HSE06+D3 run on CuC2NH2Br (P-1) finished: lattice constant a = 3.919 Å, lattice constant b = 6.916 Å, lattice constant c = 7.797 Å, density = 3.124 g/cm³, mean distance to the nearest neighbour = 1.453 Å, mean spacing of the layers = 5.917 Å [experiment: a = 3.901, b = 6.928, c = 7.731 Å (120 K, X-ray diffraction, on the paper's own axes)]